DFT results

| crystal | symmetry | system | method | remark | highest Γ-point phonon frequency [1/cm] | lab value |
|---|---|---|---|---|---|---|
| Na2MgCd | P63/mmc | +4.5% uniaxial strain along [1-100] | LDA | without LO-TO splitting | 200 | - |
| LiGe<sub>2</sub>N<sub>3</sub> | Cmc2<sub>1</sub> | - | PBEsol | without LO-TO splitting | 855 | - |
| WMoCuAl<sub>5</sub> | P4/mmm | - | SevenNet-l3i5 (machine-learned potential) | without LO-TO splitting | 347 | - |
| ScPb<sub>2</sub>NbO<sub>6</sub> | Pmm2 | - | LDA | without LO-TO splitting | 757 | - |
| LiMgN | Pnma | -4.5% biaxial strain in the (100) plane, other dimensions held | PBEsol | without LO-TO splitting | 682 | - |
| 3C-silicon carbide | - | +3% (001) biaxial strain | PET-OMat-S (machine-learned potential) | without LO-TO splitting | 742 | unstrained SiC (3C (zinc blende), F-43m): highest zone-centre phonon = 797.5 cm⁻¹ (292 K, FTIR reflectance) |
| NaBiZr2O6 | R3 | +2% biaxial strain in the (10-10) plane, other dimensions held | PBEsol | without LO-TO splitting | 742 | - |
| GeTaCSn | P3m1 | - | MACE-MPA-0 (machine-learned potential) | without LO-TO splitting | 609 | - |